Calculated properties

Au₃WMg₂ (P4/mmm, tetragonal) / MACE-MPA-0 (machine-learned potential) / heat of formation -0.14 eV atom⁻¹
CGeSi3 (R3m) / DFT-r2SCAN / lowest ω_opt(Γ) (< 0 if imaginary) 66.25 cm^-1
Cu₄CdMgO₆ (Pmm2, orthorhombic) / DFT-r2SCAN / lowest ω_opt(Γ) (< 0 if imaginary) 78.47 cm^-1
MgSiN₂ (P3m1, trigonal) / PET-OMAD-S (machine-learned potential) / incompressibility 157 GPa [measured: MgSiN2 (Pna21): bulk modulus = 184 GPa (powder)]
Zn2HgAsI3 (Pm), +1.6% biaxial strain in the (010) plane / DFT-r2SCAN / calculated Eg 1.16 eV
Cd₂AsCl (I4̄2d, tetragonal) / DFT-HSE06 / heat of formation -0.55 eV atom⁻¹
CaBaSe₂ (R3̄m, rhombohedral) / DFT-PBEsol / εs 13.1
Ca₃SrGe₂O₈ (Pm, monoclinic) / MS0 / average volume per atom 12.4 Å³ per atom